First-principles data

tetragonal GeSiTa₂V₂ [P4mm, tetragonal] / PBEsol+DMFT / calculated band gap: 0.00 eV
wolframite-type nickel molybdate, +2% biaxial strain in the (010) plane / HSE (remark: not the ground state) / calculated band gap: 3.11 eV; vs experiment: unstrained NiMoO4 (P2/c): band gap = 1.7 eV (polycrystal, 295 K, optical reflectance edge)
triclinic CdCu₂GeS₂Se₂ [P1, triclinic] / HSE / calculated band gap: 1.36 eV
CuPS4 [P-1] / HSE06+D3(BJ) / calculated band gap: 1.70 eV
antifluorite lithium sulfide [Fm3̄m, cubic] / r²SCAN / calculated band gap: 3.85 eV
wurtzite-derived MoN₄Zn₃, -1% biaxial strain in the (001) plane / r²SCAN0 / calculated band gap: 4.24 eV
tetragonal LuSiTi [P4/nmm, tetragonal], on the lattice of LuTiGe / DFT-LDA / calculated band gap: 0.00 eV
rhombohedral HgSTe₃Zn₃ [R3m, rhombohedral] / OFR2 / calculated band gap: 0.00 eV
LaMnSi3 [I4mm] / HSE12s / calculated band gap: 0.00 eV
NiZrO3 [R-3], +1.5% biaxial strain in the (10-10) plane, other dimensions held / PBEsol+DMFT / calculated band gap: 4.51 eV
tetragonal CSi₇ [P4̄m2, tetragonal] / r²SCAN / calculated band gap: 0.00 eV
orthorhombic Ge₂LaMn₂N [Cmmm, orthorhombic], +2% biaxial strain in the (001) plane / GGA-PBEsol / calculated band gap: 0.00 eV
cubic AgLaZn₂ [F4̄3m, cubic] / HSE / calculated band gap: 0.00 eV
orthorhombic BaN₈OSi₆ [Imm2, orthorhombic], at 3 GPa / r²SCAN+SOC / calculated band gap: 4.82 eV
trigonal B₂NP [P3m1, trigonal], at 4 GPa / r²SCAN / calculated band gap: 0.54 eV
rhombohedral COZr₂ [R3̄m, rhombohedral], at 2 GPa / HSE / calculated band gap: 0.00 eV